Computed values

Task: estimate the DFT (LDA) result for GeSiSn2 [P-4m2, No. 115] (+3% uniaxial strain parallel to [001]).
Answer: volume 26.9 A^3/atom

Task: estimate the DFT (LDA) result for B3 zinc oxide (+1.2% uniaxial strain parallel to [110]).
Answer: volume 11.5 A^3/atom
When unstrained ZnO (P63mc) is measured, the volume is 11.90 Å³/atom (298 K, diffraction).

Q: What does DFT-PBEsol give for AlIn [P4/mmm]?
A: The volume is 21.2 A^3/atom.

Q: What does DFT-PBE give for AuSn3 [Pm-3m, No. 221]?
A: The volume is 25.0 A^3/atom.

Q: What does DFT-PBEsol give for GaHgO2 [P63/mmc, No. 194]?
A: The volume is 13.0 A^3/atom.

Task: estimate the PET-OMAD-S (machine-learned potential) result for Zr2Ni [I4/mcm] (+2.4% uniaxial strain along [100]).
Answer: volume 17.8 A^3/atom
Measurements on unstrained Zr2Ni (I4/mcm) find a volume of 18.47 Å³/atom (diffraction).

Q: What does rSCAN give for zinc-blende CdS [F-43m]?
A: The volume is 25.2 A^3/atom.
As measured, it has a volume of 24.81 Å³/atom (diffraction).

Task: estimate the Tersoff (force field) result for Ge2Si [I41/amd].
Answer: volume 21.7 A^3/atom

Q: What does DFT-PBE give for beryllium (Be) [P63/mmc, No. 194] (under biaxial strain of -0.75% in the (10-10) plane)?
A: The volume is 7.8 A^3/atom.
As measured, unstrained Be (P63/mmc) has a volume of 8.11 Å³/atom (diffraction).

Q: What does DFT-PBE give for B1 cesium bromide?
A: The volume is 50.3 A^3/atom.

Q: What does DFT-PBEsol give for AlN3Y2 [P-3m1, No. 164]?
A: The volume is 12.3 A^3/atom.

Q: What does DFT-PBE give for AgAlCuTi [P4mm, No. 99]?
A: The volume is 15.4 A^3/atom.

Q: What does GFN1-xTB (tight binding) give for zinc-blende BP [F-43m] (-1.5% biaxial strain in the (001) plane)?
A: The volume is 11.7 A^3/atom.
When unstrained BP (F-43m) is measured, the volume is 11.68 Å³/atom (diffraction).

Task: estimate the PET-OMat-S (machine-learned potential) result for 211 MAX phase AlCNb2.
Answer: volume 14.8 A^3/atom

Q: What does SevenNet-0 (machine-learned potential) give for 1T-palladium ditelluride?
A: The volume is 25.6 A^3/atom.
Measurements on it find a volume of 23.90 Å³/atom (113 K, diffraction).

Q: What does DFT-PBEsol give for B1 barium telluride (+0.75% uniaxial strain parallel to [001])?
A: The volume is 42.1 A^3/atom.
As measured, unstrained BaTe (Fm-3m) has a volume of 42.62 Å³/atom (diffraction).

Task: estimate the DFT-r2SCAN result for TaTiW2 [P4/mmm, No. 123].
Answer: volume 16.4 A^3/atom

Q: What does DFT-r2SCAN give for L12 ScAl3 [Pm-3m]?
A: The volume is 17.1 A^3/atom.

Q: What does DFT-PBEsol give for rock-salt calcium sulfide (at 3 GPa)?
A: The volume is 21.4 A^3/atom.
In the lab, CaS (Fm-3m) at ambient pressure shows a volume of 23.03 Å³/atom (diffraction).

Task: estimate the MACE-MPA-0 (machine-learned potential) result for NbSiC2 [P-4m2].
Answer: volume 12.2 A^3/atom

Q: What does PET-OMat-S (machine-learned potential) give for cubic ReO3 [Pm-3m] (+1.2% biaxial strain in the (001) plane)?
A: The volume is 13.9 A^3/atom.
Measurements on unstrained ReO3 (Pm-3m) find a volume of 13.02 Å³/atom (diffraction).

Q: What does BLYP give for Al2GaN3 [P-3m1, No. 164]?
A: The volume is 9.1 A^3/atom.

Q: What does DFT-PBEsol give for C2TaW [Imm2, No. 44]?
A: The volume is 10.8 A^3/atom.

Q: What does PBEsol+D3(BJ) give for cubic antiperovskite IK3O (at 4 GPa)?
A: The volume is 24.2 A^3/atom.
Experiment gives IK3O (Pm-3m) at ambient pressure a volume of 29.49 Å³/atom (diffraction).